- S2 Si1 in P4_12_12, #92: DFT-PBEsol density 2.381 g/cm³, mean distance to the nearest neighbour 2.122 Å, lattice constant a 5.702 Å, lattice constant c 7.914 Å, mean distance from the S site to its 2 nearest neighbours 2.142 Å; vs experiment: S2 Si1 (Ibam): density 2020 kg/m³ (298 K)
- rock-salt LiCl in Fm-3m, #225, (001)-plane biaxial strain: +3.6%: DFT-PBEsol density 2.069 g/cm³, mean distance to the nearest neighbour 2.476 Å, shortest distance from Li to its first shell of neighbours 2.476 Å, longest distance from Li to its first shell of neighbours 2.621 Å, strain normal to the (001) plane -2.157 %; vs experiment: unstrained LiCl (Fm-3m): density 2.1 g/cm³ (298 K)
- As2 Ge1 Mg1 in P3m1, #156: DFT-r2SCAN density 4.066 g/cm³, mean distance to the nearest neighbour 2.443 Å, lattice constant a 4.125 Å, lattice constant c 6.839 Å
- LiBaAs in P63/mmc: DFT-PBEsol density 4.605 g/cm³, mean distance to the nearest neighbour 2.908 Å, lattice constant a 4.592 Å, lattice constant c 8.657 Å, mean distance from the As site to its 3 nearest neighbours 2.651 Å
- TaVMoC2 in R3m: DFT-PBEsol density 10.40 g/cm³, mean distance to the nearest neighbour 2.099 Å, lattice constant a 3.023 Å, lattice constant c 21.30 Å, mean distance from the Ta site to its 3 nearest neighbours 2.135 Å
- diamond-cubic Ge in Fd-3m, -0.75% biaxial strain in the (001) plane: DFT-PBEsol density 5.339 g/cm³, mean distance to the nearest neighbour 2.448 Å, shortest distance from Ge to its first shell of neighbours 2.448 Å, longest distance from Ge to its first shell of neighbours 2.448 Å, strain normal to the (001) plane 0.569 %; vs experiment: unstrained Ge (fcc, Fd-3m): density 5.32 g/cm³ (293 K)
- rock-salt PbTe in Fm-3m, #225, (001)-plane biaxial strain: +1.5%: DFT-PBEsol density 8.081 g/cm³, mean distance to the nearest neighbour 3.218 Å, shortest distance from Te to its first shell of neighbours 3.218 Å, longest distance from Te to its first shell of neighbours 3.270 Å, strain normal to the (001) plane -0.096 %; vs experiment: unstrained PbTe (altaite, Fm-3m): density 8.16 g/cm³ (293 K)
- sodium yttrium lutetium sulfide (Na3Y2LuS6) in C2/m, #12: DFT-PBEsol density 3.902 g/cm³, mean distance to the nearest neighbour 2.734 Å, lattice constant a 6.768 Å, lattice constant b 11.72 Å, lattice constant c 6.963 Å, β of the conventional cell 108.9 °
- cubic perovskite CsHgF3 in Pm-3m, #221: DFT-PBEsol density 6.754 g/cm³, mean distance to the nearest neighbour 2.479 Å, lattice constant a 4.579 Å, mean distance from the Hg site to its 6 nearest neighbours 2.290 Å; vs experiment: a = 4.57 Å
- Ga2AlAs3 in I-4m2: DFT-PBEsol density 4.755 g/cm³, mean distance to the nearest neighbour 2.454 Å, lattice constant a 4.014 Å, lattice constant c 16.96 Å, mean distance from the As site to its 4 nearest neighbours 2.455 Å
- hafnium iron silicide (HfFeSi) in Pnma, #62: DFT-PBEsol density 10.29 g/cm³, mean distance to the nearest neighbour 2.436 Å, lattice constant a 6.295 Å, lattice constant b 3.947 Å, mean distance from the Fe site to its 12 nearest neighbours 2.691 Å; vs experiment: a = 6.325 Å (Guinier powder X-ray diffraction, on the paper's own axes)
- IrRh3 in Pm-3m: DFT-PBEsol density 15.26 g/cm³, mean distance to the nearest neighbour 2.681 Å, lattice constant a 3.791 Å, mean distance from Ir to its 12 nearest neighbours 2.681 Å, mean distance from Rh to its 12 nearest neighbours 2.681 Å
- hafnium zirconium boride (HfZrB2) in P4/mmm, #123: DFT-PBEsol density 8.618 g/cm³, mean distance to the nearest neighbour 2.411 Å, lattice constant a 3.412 Å, lattice constant c 4.822 Å, mean distance from the B site to its 6 nearest neighbours 2.412 Å
- antifluorite Rb2Se, (001)-plane biaxial strain: -0.75%: DFT-r2SCAN density 3.208 g/cm³, mean distance to the nearest neighbour 3.476 Å, shortest distance from Rb to its first shell of neighbours 3.476 Å, longest distance from Rb to its first shell of neighbours 3.476 Å, strain normal to the (001) plane 0.602 %; vs experiment: unstrained Rb2Se (cubic, Fm-3m): density 3.22 g/cm³ (298 K)
- calcium gallium oxide (CaGaO) in P4/nmm, #129: DFT-r2SCAN density 4.228 g/cm³, mean distance to the nearest neighbour 2.442 Å, lattice constant a 3.332 Å, lattice constant c 8.901 Å, mean distance from the O site to its first shell of neighbours 2.354 Å
- ceria (CeO2) in Fm-3m, -1% biaxial strain in the (001) plane: DFT-r2SCAN density 7.222 g/cm³, mean distance to the nearest neighbour 2.343 Å, shortest distance from O to its first shell of neighbours 2.343 Å, longest distance from O to its first shell of neighbours 2.343 Å, strain normal to the (001) plane 0.600 %; vs experiment: unstrained CeO2 (Fm-3m): density 7.3 g/cm³ (given as specific gravity)
- tin zinc oxide (SnZn2O3) in I4/mmm, #139: DFT-r2SCAN density 6.683 g/cm³, mean distance to the nearest neighbour 2.106 Å, lattice constant a 3.320 Å, lattice constant c 13.41 Å, mean distance from the Sn site to its 6 nearest neighbours 2.360 Å
- rubidium silver bromide (Rb3AgBr4) in Pm-3m, #221: DFT-PBEsol density 4.021 g/cm³, mean distance to the nearest neighbour 3.281 Å, lattice constant a 6.561 Å, mean distance from Rb to its 6 nearest neighbours 3.281 Å, mean distance from Ag to its 6 nearest neighbours 3.281 Å
- VFe2Cd intermetallic in Fm-3m, #225: DFT-PBEsol (remark: doubtful) density 8.909 g/cm³, mean distance to the nearest neighbour 2.553 Å, lattice constant a 5.897 Å, mean distance from the Cd site to its 8 nearest neighbours 2.553 Å
- Ge2 S1 Te1 in R-3m, #166: DFT-PBEsol density 5.699 g/cm³, mean distance to the nearest neighbour 2.764 Å, lattice constant a 3.987 Å, lattice constant c 19.36 Å, mean distance from the Ge site to its 6 nearest neighbours 2.815 Å
- rock-salt PbSe in Fm-3m: DFT-PBEsol density 8.384 g/cm³, mean distance to the nearest neighbour 3.049 Å, lattice constant a 6.098 Å, mean distance from the Pb site to its 6 nearest neighbours 3.049 Å; vs experiment: density 8.15 g/cm³ (cubic), a = 6.127 Å (NaCl type, 300 K)
- C1 N1 Ti2 in P4/mmm, #123, superlattice period 1 + 1: DFT-PBEsol density 5.282 g/cm³, mean distance to the nearest neighbour 2.123 Å, lattice constant a 3.002 Å, lattice constant c 4.247 Å, mean distance from C to its 6 nearest neighbours 2.123 Å, mean distance from N to its 6 nearest neighbours 2.123 Å
- rock-salt LaP, [001] axis strained uniaxially by -0.75%: DFT-r2SCAN density 5.068 g/cm³, mean distance to the nearest neighbour 3.013 Å, shortest distance from P to its first shell of neighbours 3.013 Å, longest distance from P to its first shell of neighbours 3.039 Å, mean transverse strain 0.115 %; vs experiment: unstrained LaP (Fm-3m): density 5.22 g/cm³
- NbWMo2 in Fm-3m: DFT-PBEsol density 12.27 g/cm³, mean distance to the nearest neighbour 2.741 Å, lattice constant a 6.331 Å, mean distance from the Nb site to its 8 nearest neighbours 2.741 Å
- AuGaPAs in P3m1: DFT-PBEsol density 7.181 g/cm³, mean distance to the nearest neighbour 2.381 Å, lattice constant a 3.820 Å, lattice constant c 6.816 Å, mean distance from the Au site to its 4 nearest neighbours 2.425 Å
- TaTiAl2 in P4/mmm, 1 + 1 superlattice: DFT-PBEsol density 7.300 g/cm³, mean distance to the nearest neighbour 2.807 Å, lattice constant a 2.807 Å, lattice constant c 8.164 Å, mean distance from Ti to its 12 nearest neighbours 2.821 Å, mean distance from Ta to its 12 nearest neighbours 2.846 Å
- cadmium telluride (CdTe): DFT-PBEsol density 5.799 g/cm³, mean distance to the nearest neighbour 2.816 Å, lattice constant a 6.502 Å, mean distance from the Cd site to its 4 nearest neighbours 2.816 Å; vs experiment: density 5.85 g/cm³ (polycrystal, hot-pressed), a = 6.477 Å
- lanthanum yttrium nitride (La3YN) in Pm-3m, #221: DFT-PBEsol density 6.364 g/cm³, mean distance to the nearest neighbour 2.781 Å, lattice constant a 5.137 Å, mean distance from the Y site to its 12 nearest neighbours 3.633 Å
- SnO2 in P-3m1: PBE+D3(BJ) density 6.130 g/cm³, mean distance to the nearest neighbour 2.113 Å, lattice constant a 3.216 Å, lattice constant c 4.557 Å, mean distance from the O site to its 3 nearest neighbours 2.113 Å; vs experiment: SnO2 (P42/mnm): density 7 g/cm³ (288 to 298 K)
- B2 LuAu, (001)-plane biaxial strain: +3%: DFT-PBEsol density 14.31 g/cm³, mean distance to the nearest neighbour 3.041 Å, shortest distance from Au to its first shell of neighbours 3.041 Å, longest distance from Au to its first shell of neighbours 3.041 Å, strain normal to the (001) plane -3.329 %
- LaRhGa3 intermetallic in I4mm, #107: DFT-PBEsol density 7.770 g/cm³, mean distance to the nearest neighbour 2.598 Å, lattice constant a 4.293 Å, lattice constant c 10.46 Å, mean distance from the Ga site to its first shell of neighbours 2.552 Å
- K4 Li4 S3 Te1 in I4mm, #107: DFT-PBEsol density 2.435 g/cm³, mean distance to the nearest neighbour 2.765 Å, lattice constant a 6.248 Å, lattice constant c 14.25 Å, mean distance from Te to its 4 nearest neighbours 2.763 Å, mean distance from S to its 4 nearest neighbours 2.531 Å